Simulation summary

DFT (PBEsol) gives LiF a cell parameter a of 4.003 Å, a density ρ of 2.687 g cm⁻³, an average nearest-neighbor distance of 2.001 Å and an average bond length from Li to its 6 closest atoms of 2.001 Å. In experiments on it, a = 4.02 Å and the density is 2.635 g/cm³ (298 K).

DFT (r2SCAN) predicts that B1 KBr has an average volume per atom of 36 A^3/atom. Measurements on it find a volume of 35.94 Å³/atom (diffraction).

DFT (PBEsol) predicts that ZnSiN₂ [R3m] (-4.5% biaxial strain in (0001), no Poisson relaxation) has a calculated lowest direct bandgap of 1.148 eV.

PBEsol+D3 gives Rb₄Cl₃F [Pm3̄m] (remark: doubtful: the cell and its end members may not have kept one structure) a ΔH_mix relative to RbCl (Fm3̄m) and RbF (Fm3̄m) of 70.84 meV atom⁻¹.

PET-OMat-S (machine-learned potential) gives delta′-Ti2N [I41/amd] an average volume per atom of 13 A^3/atom. Experiment gives it a volume of 12.58 Å³/atom (diffraction).

DFT (PBEsol) predicts that delta-TiH₂ [Fm3̄m] has a cell parameter a of 4.375 Å, a density ρ of 3.957 g cm⁻³, an average nearest-neighbor distance of 1.894 Å and an average bond length from Ti to its 8 closest atoms of 1.894 Å. Experimentally, TiH2 (Fm-3m) has a = 4.44 Å (fcc) and a density of 3.752 g/cm³ (fcc).

GW (G0W0 from PBEsol) gives α-quartz SiO₂ ((0001) plane strained biaxially by +2.4%) a calculated band gap of 8.7 eV. Experimentally, unstrained SiO2 (quartz, P3121) has a band gap of 9.0 eV (approximate).

DFT (PBEsol) gives Sr2ZnP2 [I4/mmm] a wavenumber of the lowest-lying optical phonon at the Brillouin zone centre (negative if imaginary) of 50.13 cm⁻¹.

DFT (PBE) gives zinc-blende AlAs [F-43m] (+2.25% uniaxial strain along [111]) a calculated lowest direct bandgap of 1.565 eV. In the lab, unstrained AlAs (F-43m) shows a smallest direct gap of 3.02 eV (300 K).

optB88-vdW predicts that ordered Ga₀.₅Al₀.₅N [P3m1] has a directional harmonic mean hole mass ⟨1/mh*⟩⁻¹ of 0.616 m₀.

DFT (PBEsol) predicts that TaV₂B₆ [R3̄m] has an E_form of -0.7 eV/atom.

DFT (PBEsol) predicts that α-GeTe [R3m] (+1% biaxial strain in the (11-20) plane) has a polycrystalline longitudinal sound velocity of 3.604 km s⁻¹, a S-wave velocity of the polycrystalline material of 2.220 km s⁻¹ and a Debye temperature from elastic wave velocities of 244.4 K. When unstrained GeTe (R3m) is measured, the longitudinal speed of sound is 2.98 km/s (polycrystal, 300 K, resonant ultrasound) and the Debye temperature is 166 K (calorimetric, from liquid-helium-range heat capacity). When unstrained GeTe (rhombohedral, R3m) is measured, the transverse speed of sound is 1.959 km/s (ceramic, 300 K, ultrasonic flaw detector).

DFT (PBEsol) gives half-Heusler TiIrSb [F-43m] a density ρ of 10.56 g cm⁻³, an average nearest-neighbor distance of 2.644 Å, a cell parameter a of 6.106 Å and an avg. NN distance at the Ir site (8 neighbors) of 2.644 Å.

MEAM (force field) gives MoPt [Pmma] (+0.75% biaxial strain in the (010) plane) an E_strained − E_unstrained of 2.579 meV atom⁻¹ and an average of the two in-plane principal stresses (tension taken as positive) of 3.600 GPa.

SCAN gives zinc-blende BeTe ((110) plane strained biaxially by +1.2%) an E_strained − E_unstrained of 2.717 meV atom⁻¹ and an average of the two in-plane principal stresses (tension taken as positive) of 1.605 GPa.

DFT (PBEsol) predicts that NbCo₂Al [P4/mmm] (at the lattice parameters of NbRu₂Al) (remark: without LO-TO splitting) has a highest phonon wavenumber at q = 0 (without LO–TO splitting) of 295 cm⁻¹.